First-principles data

GaAl4PSb4 in Imm2 by WC -> conduction-band effective mass 0.10 m_e
hexagonal close-packed Ba (0001) surface, 10.7 Å slab by DFT-LDA -> surface energy γ 0.42 J/m^2
Rh7Co2 in #162 by optB86b-vdW (remark: not the ground state) -> magnetic moment per atom 0.46 Bohr magnetons per atom
CaCu6Si2 in #123, neutral point defect Ca_{Si}, simulation box of 36 atoms by HSE03 -> near-Fermi-level density of states (DOS, window half-width ≈ 0.4 eV) 0.279 states/eV per atom
In2Al4N5As in #156, point defect Zn_{In} (site 1 of 2), on 1 of 6 sublattice sites by SOGGA -> substitution energy -0.93 eV
Zr6Ga2Al, film, in (10-10) orientation,, film thickness ~13 Å, plane indexed on the ordered lattice by r²SCAN -> workfunction 3.69 eV
AuGaSe2 (100) surface in #33, 10.1 Å slab by GGA-PBEsol -> electron affinity χ 4.67 eV
Ag2Cu3In in Cm by GGA-PBEsol -> near-Fermi-level density of states (DOS, window half-width ≈ 0.2 eV) 0.307 states/eV per atom
Sr2SiO4 in P21/m, (100) surface, 10.4 Å film by HSE -> mean NN distance 1.852 angstrom, film thickness measured between the outermost atomic centers 9.553 angstrom, shortest interatomic contact 1.614 angstrom
L12 Pd3Sn in #221, point defect Mn_{Sn}, on 1 of 8 sublattice sites by r²SCAN -> substitution energy 0.66 eV
Fr2WOCl5 (100) surface in #107, 3.6 Å slab by GGA-PBEsol -> near-Fermi-level density of states (DOS, window half-width ≈ 0.2 eV) 0.534 states/eV per atom
NiCuAl3 in #156, neutral point defect Cu_{Al} (next to 6 Al, 3 Cu and 3 Ni), pure-element reservoirs, 30-atom supercell by vdW-DF-C09 (remark: doubtful: it includes the strain energy of another functional's geometry) -> formation energy E_f 0.57 eV
ZrTiSn (001) surface in #139, 7.8 Å slab by HSE -> workfunction 3.33 eV
Pd5Au (010) surface in #12, 8.3 Å slab by GGA-PBEsol -> calculated band gap 0.00 eV
Ba8RhAu4 in #166, neutral point defect Rh_{Au} (site 1 of 2), pure-element reservoirs, 26-atom supercell by HSE (remark: doubtful: it includes the strain energy of another functional's geometry) -> formation energy E_f 1.43 eV
Ti2TaNb8 in #12 by PET-OMat-S (machine-learned potential) -> Hill shear modulus 16.30 GPa, Young's modulus (Voigt–Reuss–Hill average) 47.21 GPa, ν_H 0.448, polycrystalline longitudinal sound velocity 4.523 km s⁻¹, S-wave velocity of the polycrystalline material 1.384 km s⁻¹, Debye characteristic temperature from elastic data 178.8 K
A15 Ti3Ir in #223, point defect W_{Ti}, on 1 of 24 sublattice sites by r²SCAN -> substitution energy 0.18 eV
TlHgCl3 (010) surface in #62, 4.3 Å slab by HISS -> calculated minimum vertical band gap 4.756 eV; vs expt.: bulk TlHgCl3 (Pnma): band gap = 2.74 eV (single crystal, 292 K, optical absorption edge)
ScHfCu in #107, neutral point defect Hf_{i}, simulation box of 27 atoms by HSE -> near-Fermi-level density of states (DOS, window half-width ≈ 0.4 eV) 0.732 states/eV per atom
CsBaIrH6 in F-43m, (110) surface, 8.8 Å film by GGA-PBEsol -> electron affinity χ 1.75 eV
Li4Bi4SeS3 in Cm by HSE (remark: doubtful: it includes the strain energy of another functional's geometry) -> mixing energy relative to LiBiS and LiBiSe in the P21/m structure 1.052 meV per atom
Ag2SnSe2Te (010) surface in #36, 11.3 Å slab by HSE -> surface energy γ 0.19 J/m^2
Cs2TeI4 in #139, neutral point defect V_{I}, simulation box of 28 atoms by GGA-PBEsol -> total magnetic moment per cell 1 Bohr magnetons, largest local spin magnetic moment μ_spin 0.412 Bohr magnetons
Zr2Co2Au (100) surface in #127, 6.9 Å slab by GGA-PBEsol -> near-Fermi-level density of states (DOS, window half-width ≈ 0.2 eV) 0.926 states/eV per atom